{"compound": "trigonal TlBiVCl6", "space_group": "P-31c", "method": "r²SCAN+U+rVV10", "volume [Å³ per atom]": 29.9}
{"compound": "rhombohedral Cs6RaBr8", "space_group": "R-3", "method": "r²SCAN+rVV10", "energy above hull [meV/atom]": 60, "cohesive energy [eV/atom]": 3.30, "density [g/cm³]": 4.07, "formation energy with spin-orbit coupling [eV/atom]": -2.088}
{"compound": "monoclinic Ba2SrRhO6", "space_group": "C2/m", "method": "r2SCAN meta-GGA", "quadrupole coupling size (Sr) [MHz]": 14.8, "highest NQR line (Sr) [MHz]": 2.40, "field gradient Vzz (Rh) [×10²¹ V/m²]": -0.53, "field gradient's asymmetry (Rh)": 0.69}
{"compound": "monoclinic Cs3InSe3", "space_group": "C2/m", "method": "r²SCAN+rVV10", "energy above hull [meV/atom]": 0.0, "cohesive energy [eV/atom]": 3.17, "density [g/cm³]": 4.38}
{"compound": "tetragonal CsYbTe4", "space_group": "P4/nbm", "method": "r²SCAN+rVV10", "calculated band gap [eV]": 0.00}
{"compound": "hexagonal LaMgAg", "space_group": "P-62m", "method": "r2SCAN meta-GGA", "plasma frequency [eV]": 3.11, "rms Fermi velocity [×10⁵ m/s]": 3.01, "resistivity times mean free path [×10⁻¹⁶ Ω m²]": 16.9, "lowest plasma frequency [eV]": 2.66, "highest plasma frequency [eV]": 3.86, "resistivity times mean free path along best axis [×10⁻¹⁶ Ω m²]": 11.7}
{"compound": "TlHgInCl2", "space_group": "P21/m", "method": "r²SCAN+rVV10", "nearest neighbours (In–Cl) [Å]": 2.87, "nearest neighbours (Tl–Cl) [Å]": 3.00, "nearest neighbours (Hg–In) [Å]": 3.21}
{"compound": "hexagonal Ti4SnBiN2", "space_group": "P-6m2", "method": "r2SCAN meta-GGA", "field gradient Vzz (Sn) [×10²¹ V/m²]": -32.1, "field gradient's asymmetry (Sn)": 0.00, "field gradient Vzz (Bi) [×10²¹ V/m²]": -54.5, "field gradient's asymmetry (Bi)": 0.00, "quadrupole coupling size (Bi) [MHz]": 556, "highest NQR line (Bi) [MHz]": 92.7}
{"compound": "cubic AuAsF6", "space_group": "F-43m", "method": "r2SCAN meta-GGA", "mean Bader basin volume (Au) [Å³]": 21.7, "mean Bader basin volume (As) [Å³]": 5.0, "mean Bader basin volume (F) [Å³]": 14.2}
{"compound": "monoclinic Mn5O8", "space_group": "C2/m", "observed": "ordered moment = 2.4 μB (for Mn, 9 K, neutron powder diffraction)", "method": "HSE06 hybrid DFT", "sizes of the largest moments within atomic spheres (Mn) [μB]": 4.13}
{"compound": "Am2ReO5", "space_group": "I4/m", "method": "r2SCAN meta-GGA", "electron density of states mass [m_e]": 3.7, "effective density of conduction states at 300 K [per cm³]": 1.8e+20, "distance to the next conduction band of its spin [eV]": 0.04, "hole mass [m_e]": 13, "hole density of states mass [m_e]": 14, "effective density of valence states at 300 K [per cm³]": 1.3e+21}
{"compound": "TiRhPtAl", "space_group": "I-4m2", "method": "r2SCAN meta-GGA", "permittivity at 633 nm (ε1)": 18, "permittivity at 633 nm (ε2)": 25}